{"compound": "Mg4Y6AlZn", "space_group": "P2/c", "system": "2 + 2 superlattice", "method": "SevenNet-l3i5 (machine-learned potential)", "shear modulus (Hill average) [GPa]": 17.43, "Young's modulus (Hill average) [GPa]": 46.55, "Poisson's ratio (Hill average)": 0.335, "longitudinal speed of sound in a polycrystal [km/s]": 4.255, "transverse speed of sound in a polycrystal [km/s]": 2.120, "elastic Debye temperature [K]": 239.7}
{"compound": "AlCoNiTa", "space_group": "R-3m", "system": "(2,2) superlattice", "method": "DFT (PBEsol)", "longitudinal speed of sound in a polycrystal [km/s]": 5.343, "transverse speed of sound in a polycrystal [km/s]": 2.485, "elastic Debye temperature [K]": 355.8}
{"compound": "Ir2NiPtCu6", "space_group": "Pm", "method": "PET-OMat-S (machine-learned potential)", "shear modulus (Hill average) [GPa]": 76.16, "Young's modulus (Hill average) [GPa]": 201.6, "highest zone-centre vibration of the computed cell [cm⁻¹]": 247.9, "Poisson's ratio (Hill average)": 0.324, "longitudinal speed of sound in a polycrystal [km/s]": 4.710, "transverse speed of sound in a polycrystal [km/s]": 2.405}
{"compound": "ordered Ba0.25Sr0.75InAs0.5P0.5", "space_group": "I4mm", "system": "(1,1) superlattice", "method": "DFT (PBEsol)", "density of states within about 0.4 eV of the Fermi level [states/eV per atom]": 0.329}
{"compound": "Al3SbTe2", "space_group": "I4/mmm", "method": "BEEF-vdW", "remark": "doubtful: it includes the strain energy of another functional's geometry", "energy of formation [eV/atom]": -0.1}
{"compound": "Hf2Si2TaW", "space_group": "P2_1/m", "system": "(4,4) superlattice", "method": "r2SCAN meta-GGA", "volume [Å³/atom]": 17}
{"compound": "ordered Ta0.5Nb0.5Au3Zn2", "space_group": "P4/mmm", "system": "(1,1) superlattice", "method": "DFT-LDA", "density of states within about 0.4 eV of the Fermi level [states/eV per atom]": 0.418}
{"compound": "L21 AlCo2Ta", "method": "r2SCAN meta-GGA", "lattice constant a [Å]": 5.921, "density [g/cm³]": 10.42, "mean distance to the nearest neighbour [Å]": 2.564, "mean distance from Co to its 8 nearest neighbours [Å]": 2.564, "experiment": "a = 5.927 Å (L2_1 (Heusler))"}
{"compound": "AuCuGa2Ta8", "space_group": "P422", "system": "(1,1) superlattice", "method": "MACE-MPA-0 (machine-learned potential)", "shear modulus (Hill average) [GPa]": 58.30, "Young's modulus (Hill average) [GPa]": 160.2, "Poisson's ratio (Hill average)": 0.374, "longitudinal speed of sound in a polycrystal [km/s]": 4.391, "transverse speed of sound in a polycrystal [km/s]": 1.969, "elastic Debye temperature [K]": 257.2}
{"compound": "ordered RhAl0.5In0.5", "space_group": "P-3m1", "system": "(3,3) superlattice", "method": "DFT (PBEsol)", "theoretical band gap [eV]": 0.0}
{"compound": "C2CuRb", "space_group": "P4/mmm", "method": "HSE06 hybrid DFT", "onset of strong absorption (10 per μm) [eV]": 3.254, "reflectance at 589 nm [%]": 10.72, "refractive index at 589 nm": 1.974, "extinction coefficient at 589 nm": 0.000, "refractive index at 193 nm": 1.221, "extinction coefficient at 193 nm": 0.434}
{"compound": "Co4PtW", "space_group": "F-43m", "method": "AM05", "remark": "doubtful: it includes the strain energy of another functional's geometry", "energy of formation [eV/atom]": 0.0}
{"compound": "ordered Hf0.5Zr0.5RhPdAg", "space_group": "Pmmm", "system": "(2,2) superlattice", "method": "SOGGA", "energy of formation [eV/atom]": -0.6}
{"compound": "ordered Ta0.5Nb0.5SeS", "space_group": "Pm", "system": "(2,2) superlattice", "method": "r2SCAN+rVV10", "density of states within about 0.4 eV of the Fermi level [states/eV per atom]": 0.481}
{"compound": "FeGaMnNi4Si", "space_group": "P4/mmm", "system": "(1,1) superlattice", "method": "DFT (PBEsol)", "theoretical band gap [eV]": 0.0}
{"compound": "indium monoantimonide (InSb)", "space_group": "P4/nmm", "method": "DFT (PBEsol)", "volume [Å³/atom]": 28, "experiment": "InSb (F-43m): volume = 33.85 Å³/atom (diffraction)"}